Computed values

- Li4As2O7 (space group P-1): r2SCAN cell volume per atom 11.7 Å3/atom
- C14 Laves phase NbFe2, double counting: fixed, bands: r2scan, kelvin: 600: r²SCAN+DMFT at 600 K with a fixed double counting, paramagnetic computed paramagnetic-phase band gap from dynamical mean-field theory 0.0 eV, max. long-lived local moment mz (DMFT, PM phase) 0.65 μ_B, largest equal-time local moment along one axis in DMFT 1.94 μ_B
- La3Fe4Sn13 (space group No. 223): r2SCAN ΔHf -0.21 eV atom⁻¹
- LuNbO3 (space group No. 1): r2SCAN magnetic moment per atom 0.00 μ_B/atom
- Ru2WO6 (space group No. 14): r²SCAN+U density ρ 8.09 g cm⁻³, decomposition energy (negative if stable) 33 meV atom⁻¹
- PtMoTe4 (space group No. 11): r²SCAN+rVV10 (remark: the magnetic order is undecided) highest magnetic moment on any atom 0.23 μ_B, μ_0M_s 0.00 T, magnitude of the spin polarization at the Fermi level 0.00 %, magnetic energy difference ΔE = E_other − EFM (lowest-energy other order) -1.1 meV per magnetic atom
- TaCoAs2 (space group No. 194): r2SCAN magnetic moment per atom 0.00 μ_B/atom
- LiAlSnSe4 (space group No. 82): HSEsol cell volume per atom 25.9 Å3/atom
- SrAg3GaSe4 (space group P-42m): r2SCAN cell volume per atom 23.7 Å3/atom
- IrBeAl (space group No. 107): r2SCAN ΔHf -0.70 eV atom⁻¹
- Cu4OI2 (space group P-1): r²SCAN+rVV10 computed direct gap Eg^dir 0.40 eV
- ZrVSbO7 (space group Pnma): r²SCAN+rVV10 magnetic moment per atom 0.00 μ_B/atom
- TiPd5Se (space group No. 123): r2SCAN bulk modulus B0 142 GPa
- Y2BeO4 (space group No. 14): r2SCAN magnetic moment per atom 0.00 μ_B/atom
- NiAl3O6 (space group No. 1): r²SCAN+U density ρ 4.51 g cm⁻³, decomposition energy (negative if stable) 56 meV atom⁻¹
- MgFe2O4 (space group No. 166): r2SCAN shear modulus G 44 GPa, Young modulus 117 GPa; vs experiment: MgFe2O4 (alloy, Fd-3m): shear modulus = 80.1 GPa (ultrasonics at 300 MPa)
- ZrNbC2 (space group No. 166): r2SCAN magnetic moment per atom 0.00 μ_B/atom
- AlTaWO7 (space group P21/c), no spin: r²SCAN+rVV10 computed Eg 3.38 eV
- Zr2RuO6 (space group No. 7): r2SCAN cell volume per atom 11.1 Å3/atom
- LaMg2MnP3 (space group P63/mmc): r²SCAN+rVV10 ΔHf -0.97 eV atom⁻¹
- TiFeZn2 (space group No. 216): r2SCAN cell volume per atom 13.9 Å3/atom
- Mn5Ni5Ga2 (space group No. 38): r2SCAN density ρ 7.57 g cm⁻³, decomposition energy (negative if stable) 73 meV atom⁻¹, E_coh 4.01 eV atom⁻¹, DOS(EF) 0.64 per eV per atom
- Li3IrO3 (space group P42/mnm): r2SCAN cell volume per atom 10.0 Å3/atom
- FePdPtCr2Te4 (space group No. 156): r2SCAN shear modulus G 12 GPa, Young modulus 32 GPa